Calculated properties

DFT (LDA) run on Ti₂Te (I4/mmm), neutral Ti vacancy (V_{Ti}), periodic cell with 27 atoms finished: N(E) within ~0.4 eV of E_F = 0.958 states/eV per atom
AM05 run on Pd₄Pt₄In (I4/mmm) finished: N(E) within ~0.4 eV of E_F = 1.050 states/eV per atom
DFT-PBEsol run on CaAu2Al (Cmcm) finished: N(E) within ~0.4 eV of E_F = 0.378 states/eV per atom
DFT-r2SCAN run on CoCuAl₂ (Fm3̄m) finished: N(E) within ~0.4 eV of E_F = 0.514 states/eV per atom
DFT-PBEsol run on PdNi₂ (Immm), Pt substitutional on Ni (Pt_{Ni}), Pt doping level: 10% finished: N(E) within ~0.4 eV of E_F = 1.486 states/eV per atom, spin polarisation of the electronic states near the Fermi level = -58.52 %, total spin magnetic moment of the cell = 8.25 μ_B, largest on-site spin moment = 0.761 μ_B
DFT-r2SCAN run on Fe₃Pt (Pm3̄n) finished: N(E) within ~0.4 eV of E_F = 0.503 states/eV per atom, spin polarisation of the electronic states near the Fermi level = -49.90 %, largest on-site spin moment = 2.960 μ_B [experimental value: Fe3Pt (Pm-3m): ordered moment = 2.7 μB (for Fe)]
DFT-r2SCAN run on Ta2AlC MAX phase (P63/mmc), Cd substituting for Al, 1 in 8 finished: N(E) within ~0.4 eV of E_F = 0.304 states/eV per atom
optB86b-vdW run on Au₅Sn (R32) finished: N(E) within ~0.4 eV of E_F = 0.283 states/eV per atom
DFT-HSE06 run on AuCu (Pm-3m), Cd substituting for Au, 1 in 16 finished: N(E) within ~0.4 eV of E_F = 0.230 states/eV per atom
DFT-r2SCAN run on ordered Hf₀.₆₂₅Ti₀.₃₇₅C (P1), neutral C vacancy (V_{C}) (site 7 of 8), periodic cell with 48 atoms finished: N(E) within ~0.4 eV of E_F = 0.170 states/eV per atom
DFT-HSE06 run on MgZr2N3 (Pnma), Sn substituting for Mg, 1 in 8 finished: N(E) within ~0.4 eV of E_F = 0.143 states/eV per atom
r2SCAN+SOC run on MoPt2-type WPt₂ finished: N(E) within ~0.4 eV of E_F = 0.495 states/eV per atom
LAK run on Ag₃Cu₄ (I4mm), Zn substitutional on Cu (Zn_{Cu}) (site 2 of 4), Zn doping level: 25% finished: N(E) within ~0.4 eV of E_F = 0.282 states/eV per atom
optB86b-vdW run on Hf4Ru7Si6 (Im-3m), neutral Hf vacancy, 34-atom cell finished: N(E) within ~0.4 eV of E_F = 0.716 states/eV per atom
DFT-HSE06 run on TaNb₄VN₆ (R3) finished: N(E) within ~0.4 eV of E_F = 0.145 states/eV per atom
r2SCAN+D3(BJ) run on TiWPt₂Si₄ (P4/mmm), Ta substitutional on Ti (Ta_{Ti}), on 1 of 4 sublattice sites finished: N(E) within ~0.4 eV of E_F = 0.435 states/eV per atom
M11-L run on V₅Cr (Cmmm) finished: N(E) within ~0.4 eV of E_F = 1.334 states/eV per atom
LAK run on CaCu5-type SrPt₅, neutral interstitial Ar (Arᵢ), periodic cell with 36 atoms finished: N(E) within ~0.4 eV of E_F = 0.618 states/eV per atom
DFT (LDA) run on Zr₆C₅O (C2/m), neutral C vacancy (V_{C}) (site 2 of 3), periodic cell with 36 atoms finished: N(E) within ~0.4 eV of E_F = 0.238 states/eV per atom
DFT-HSE06 run on HfZrSbAs (P-6m2), neutral Hf vacancy, 32-atom cell finished: N(E) within ~0.4 eV of E_F = 0.357 states/eV per atom
DFT-PBEsol run on HfRhAl (Pnma) finished: N(E) within ~0.4 eV of E_F = 0.504 states/eV per atom
DFT (LDA) run on ordered NbS₀.₅Se₁.₅ (P6̄m2), neutral S vacancy (V_{S}), periodic cell with 36 atoms finished: N(E) within ~0.4 eV of E_F = 0.680 states/eV per atom
DFT-HSE06 run on CePdSb₂ (P4/nmm) finished: N(E) within ~0.4 eV of E_F = 0.701 states/eV per atom
PBEsol+SOC run on CeNiAs (P6̄m2), Si substitutional on As (Si_{As}), on 1 of 8 sublattice sites finished: N(E) within ~0.4 eV of E_F = 2.325 states/eV per atom, total spin magnetic moment of the cell = 4.097 μ_B, largest on-site spin moment = 0.444 μ_B, magnitude of the largest atomic orbital magnetic moment = 0.255 μ_B
r2SCAN+SOC run on Mg3Y3PtPd2 (P31m), Zn substituting for Mg, 1 in 9 finished: N(E) within ~0.4 eV of E_F = 0.671 states/eV per atom
r2SCAN+rVV10 run on Mg₈LaAg₄ (I4/mmm), Pb substitutional on Ag (Pb_{Ag}), Pb doping level: 12.5% finished: N(E) within ~0.4 eV of E_F = 0.435 states/eV per atom
DFT-r2SCAN run on Co₂AuS₄ (I4₁/amd) finished: N(E) within ~0.4 eV of E_F = 0.423 states/eV per atom
DFT-PBEsol run on Ti2Sn (P63/mmc) finished: N(E) within ~0.4 eV of E_F = 0.912 states/eV per atom
DFT-PBEsol run on Li2Ni13Au5 (C2/m), middle pair finished: N(E) within ~0.4 eV of E_F = 1.360 states/eV per atom, spin polarisation of the electronic states near the Fermi level = -47.15 %, total spin magnetic moment of the cell = 6.07 μ_B, largest on-site spin moment = 0.488 μ_B, pair interaction energy (negative = attractive) = 0.136 eV
DFT-r2SCAN run on D019 Ni₃Sn, In substitutional on Sn (In_{Sn}), on 1 of 6 sublattice sites (remark: doubtful: the average over energy may be far from the value at the Fermi level itself, and can even change the other way) finished: N(E) within ~0.4 eV of E_F = 0.855 states/eV per atom
DFT-PBEsol run on TiSi4TaC6 (P3m1), Ga substituting for Si (site 1 of 4), 1 in 16 finished: N(E) within ~0.4 eV of E_F = 0.172 states/eV per atom
DFT-PBEsol run on HfPtGa (P-62c) finished: N(E) within ~0.4 eV of E_F = 0.348 states/eV per atom